Simulation summary

half-Heusler GdPtSb
functional: DFT (PBEsol)
atomic volume: 23.6 Å³/atom

cubic strontium titanate, at 4.5 GPa
functional: DFT-LDA
atomic volume: 11.3 Å³/atom
measured: SrTiO3 (Pm-3m) at ambient pressure: volume 11.91 Å³/atom (diffraction)

TaNbN2 [P-6], +3% biaxial strain in the (0001) plane
functional: PET-MAD-S 1.6 (machine-learned potential)
atomic volume: 12.1 Å³/atom

Rb4Cl3Br [Pmmm]
functional: DFT-LDA
atomic volume: 28.3 Å³/atom

tetragonal GaAl₇ [P4/mmm]
functional: PET-OMAD-S (machine-learned potential)
atomic volume: 16.2 Å³/atom

orthorhombic PtCuAsS₂ [Cmc2₁], -2.4% uniaxial strain along [010]
functional: DFT (PBEsol)
atomic volume: 17.0 Å³/atom
measured: unstrained PtCuAsS2 (Cmc21): volume 17.45 Å³/atom (diffraction)

trigonal selenium, at 6 GPa
functional: PBE+D3(BJ)
atomic volume: 21.1 Å³/atom
measured: Se (P3221) at ambient pressure: volume 27.10 Å³/atom (diffraction)

orthorhombic tantalum pentoxide [Pmmn]
functional: PET-OMAD-S (machine-learned potential)
remark: doubtful
atomic volume: 13.8 Å³/atom
measured: Ta2O5 (Pmmm): volume 12.73 Å³/atom (diffraction)

copper(I) bromide-IV [P4/nmm], +2.25% biaxial strain in the (001) plane
functional: PET-OMat-S+D3(BJ) (machine-learned potential)
atomic volume: 20.7 Å³/atom
measured: unstrained CuBr (F-43m): volume 23.03 Å³/atom (diffraction)

orthorhombic AuCu₂Sn [Pmmn]
functional: DFT (PBE)
atomic volume: 16.4 Å³/atom

cubic Hf₃FeAl₂C [Fd-3m]
functional: DFT (PBE)
atomic volume: 15.4 Å³/atom

W4Mo2Ir3Ag3 [Pm], -2% biaxial strain in the (001) plane
functional: DFT (PBEsol)
atomic volume: 14.8 Å³/atom